## ordered AlAs0.5Sb0.5 (Pmn2_1, #31), -3% uniaxial strain along [010]
PBEsol results
remark: without LO-TO splitting
highest-frequency Γ mode without LO–TO splitting: 368 cm-1

## ReY3B7 (Cmcm, #63), -0.8% biaxial strain in the (001) plane
PBEsol results
a: 3.473 Å
lattice parameter b: 15.56 Å
c: 9.338 Å
mass density: 6.956 g/cm³
average distance from each atom to its closest neighbor: 2.070 Å
shortest B–neighbor distance in the first coordination shell: 1.762 Å
lab value: ReY3B7 (Cmcm): a = 3.537, b = 15.859, c = 9.396 Å (diffraction, on the paper's own axes)

## MgGe3Cd2O6 (P4mm, #99), at 3 GPa
rev-vdW-DF2 results
computed minimum direct energy gap: 1.102 eV

## ordered Ga0.5Al0.5N (P3m1, #156), +3% uniaxial strain along [0001]
GW (G₀W₀@PBE) results
computed energy gap: 3.96 eV

## V2Hf3Se8Te2 (P3m1, #156)
LDA results
DOS near EF (about ±0.4 eV): 0.495 states/eV per atom
spin polarization near the Fermi level: 54.39 %
highest spin moment of any atom: 1.404 μB

## TaNbW2Mo2 (Amm2)
PBEsol results
computed energy gap: 0.00 eV

## TiMnAsSb (P3m1, #156)
PBE results
magnetization M: 0.84 μB/atom

## Ga3ScO6 (R3), on the lattice of Ga3AlO6
r2SCAN results
elastic modulus C13: 214.2 GPa
elastic modulus C33: 400.9 GPa
elastic modulus C44: 110.0 GPa
Hill-averaged Poisson ratio: 0.341
longitudinal acoustic velocity (polycrystalline average): 8.489 km s⁻¹
vt (polycrystal): 4.173 km s⁻¹

## AgCa (Cmcm, #63)
r2SCAN results
computed energy gap: 0.00 eV

## Ti2LaKO6 (Amm2, #38)
PBEsol results
remark: without LO-TO splitting
highest-frequency Γ mode without LO–TO splitting: 737 cm-1

## Mo2W2BP (P2_1, #4), +0.5% uniaxial strain along [100]
optB88-vdW results
DOS near EF (about ±0.4 eV): 0.556 states/eV per atom

## WNbS4, atomically thin sheet, +2% uniaxial strain in its plane, at right angles to a shortest lattice vector, other dimensions held
GFN1-xTB (tight binding) results
DOS near EF (about ±0.2 eV): 0.829 states/eV per atom
total energy per atom referenced to zero strain: 3.235 meV atom⁻¹
σ2D (uniaxial, tensile positive): 1.456 N/m

## MoNbN2 (P3m1, #156)
PET-OMat-S (machine-learned potential) results
E_form: -0.46 eV per atom

## Nb2Si4C5 (R-3m)
r2SCAN results
remark: doubtful: it includes the strain energy of another functional's geometry
E_form: -0.11 eV per atom

## Al5ScN6 (R3, #146)
PBE results
remark: without LO-TO splitting
highest-frequency Γ mode without LO–TO splitting: 730 cm-1

## Al5P4As (I-4)
r2SCAN results
E_form: -0.73 eV per atom